{"compound": "MgB4O7 (magnesium tetraborate)", "space_group": "P6122, No. 178", "method": "DFT-HSE06", "calculated smallest direct band-gap energy Eg,dir [eV]": 9.22}
{"compound": "GaRuO4", "space_group": "Cmmm, No. 65", "method": "DFT-r2SCAN", "calculated smallest direct band-gap energy Eg,dir [eV]": 0.61}
{"compound": "CsVWO6", "space_group": "Ima2", "method": "DFT-HSE06", "calculated smallest direct band-gap energy Eg,dir [eV]": 4.08, "ρ [g/cm3]": 5.77, "decomposition energy (negative if stable) [meV atom⁻¹]": 13}
{"compound": "CaY2HfSe6", "space_group": "R3, No. 146", "method": "DFT-r2SCAN", "calculated smallest direct band-gap energy Eg,dir [eV]": 2.26}
{"compound": "V2O5 (divanadium pentoxide)", "space_group": "Pnma, No. 62", "measured": "V2O5 (Pmmn): smallest direct gap = 2.3 eV (powder, diffuse reflectance)", "method": "DFT-HSE06", "calculated smallest direct band-gap energy Eg,dir [eV]": 3.21}
{"compound": "VSe (vanadium(II) selenide)", "space_group": "R-3m, No. 166", "method": "DFT-HSE06", "calculated smallest direct band-gap energy Eg,dir [eV]": 2.74}
{"compound": "NaCaGd2Y3O5Br2Cl4", "space_group": "Cm, No. 8", "method": "DFT-HSE06", "calculated smallest direct band-gap energy Eg,dir [eV]": 1.70}
{"compound": "Co3AuO6", "space_group": "C2/m, No. 12", "method": "r2SCAN+U", "calculated smallest direct band-gap energy Eg,dir [eV]": 1.01}
{"compound": "FeIn2Te4", "space_group": "Pmn21, No. 31", "method": "DFT-r2SCAN", "calculated smallest direct band-gap energy Eg,dir [eV]": 0.14}
{"compound": "BiOsO4", "space_group": "Cmcm, No. 63", "method": "DFT-HSE06", "calculated smallest direct band-gap energy Eg,dir [eV]": 1.98}
{"compound": "BaGa2TiO6", "space_group": "C2/m", "method": "DFT-r2SCAN", "calculated smallest direct band-gap energy Eg,dir [eV]": 3.13}
{"compound": "ScNbO3", "space_group": "Pca21, No. 29", "method": "DFT-r2SCAN", "calculated smallest direct band-gap energy Eg,dir [eV]": 1.85}
{"compound": "Han purple (BaCuSi2O6)", "space_group": "I41/acd, No. 142", "method": "DFT-HSE06", "calculated smallest direct band-gap energy Eg,dir [eV]": 4.25}
{"compound": "HfMoO5", "space_group": "P21/c, No. 14", "method": "r2SCAN+rVV10", "calculated smallest direct band-gap energy Eg,dir [eV]": 3.45}
{"compound": "BiCrBPTe6", "space_group": "P-1, No. 2", "method": "r2SCAN+rVV10", "calculated smallest direct band-gap energy Eg,dir [eV]": 0.69}
{"compound": "HfSbSiSe6", "space_group": "C2/m, No. 12", "method": "HSE06+D3", "calculated smallest direct band-gap energy Eg,dir [eV]": 0.92, "ρ [g/cm3]": 5.88}
{"compound": "TeO3 (tellurium(VI) oxide)", "space_group": "C2/c, No. 15", "method": "DFT-r2SCAN", "calculated smallest direct band-gap energy Eg,dir [eV]": 2.12}
{"compound": "alpha-quartz-type aluminium orthophosphate", "method": "DFT-HSE06", "calculated smallest direct band-gap energy Eg,dir [eV]": 7.80}
{"compound": "MnGeTeO6", "space_group": "P321, No. 150", "method": "HSE06+D3", "calculated smallest direct band-gap energy Eg,dir [eV]": 2.11, "ρ [g/cm3]": 6.10}
{"compound": "K3MnGa2O6(OH)4", "space_group": "P1, No. 1", "method": "DFT-HSE06", "calculated smallest direct band-gap energy Eg,dir [eV]": 2.01, "calculated band gap including spin-orbit coupling [eV]": 2.01}
{"compound": "Cr2ReO6", "space_group": "P42/mnm, No. 136", "method": "DFT-r2SCAN", "calculated smallest direct band-gap energy Eg,dir [eV]": 0.68}
{"compound": "ZnGa2TiO6", "space_group": "Cm, No. 8", "system": "treated as non-magnetic", "method": "DFT-r2SCAN", "calculated smallest direct band-gap energy Eg,dir [eV]": 2.68}
{"compound": "K2CaZr(C2O4)4·8H2O", "space_group": "I-4", "method": "DFT-HSE06", "calculated smallest direct band-gap energy Eg,dir [eV]": 4.92}
{"compound": "Ag5(HF2)2F8", "space_group": "C2/m", "method": "DFT-HSE06", "calculated smallest direct band-gap energy Eg,dir [eV]": 2.93}
{"compound": "ordered Ba0.6Ca0.4O", "space_group": "P1, No. 1", "method": "DFT-r2SCAN", "calculated smallest direct band-gap energy Eg,dir [eV]": 1.90}
{"compound": "GdMnO3", "space_group": "Pnma", "method": "r2SCAN+U", "calculated smallest direct band-gap energy Eg,dir [eV]": 0.47}
{"compound": "VO (vanadium(II) oxide)", "space_group": "Pmmn, No. 59", "measured": "VO (Fm-3m): density = 5.76 g/cm³ (288 to 298 K)", "method": "DFT-HSE06", "calculated smallest direct band-gap energy Eg,dir [eV]": 3.59, "ρ [g/cm3]": 5.64, "decomposition energy (negative if stable) [meV atom⁻¹]": -39}
{"compound": "MgTaSbO6", "space_group": "P3, No. 143", "method": "r2SCAN+rVV10", "calculated smallest direct band-gap energy Eg,dir [eV]": 3.78}
{"compound": "La2FeTe4", "space_group": "P-1", "method": "r2SCAN+rVV10", "calculated smallest direct band-gap energy Eg,dir [eV]": 0.56}
{"compound": "NiAs-type vanadium monotelluride", "method": "DFT-HSE06", "calculated smallest direct band-gap energy Eg,dir [eV]": 1.05, "calculated band gap including spin-orbit coupling [eV]": 0.94}
{"compound": "LaMnF6", "space_group": "C2/c", "method": "DFT-HSE06", "calculated smallest direct band-gap energy Eg,dir [eV]": 4.53, "ρ [g/cm3]": 4.27}
{"compound": "BaSb2O6 (barium metaantimonate)", "space_group": "P-31m, No. 162", "method": "DFT-HSE06", "calculated smallest direct band-gap energy Eg,dir [eV]": 4.99}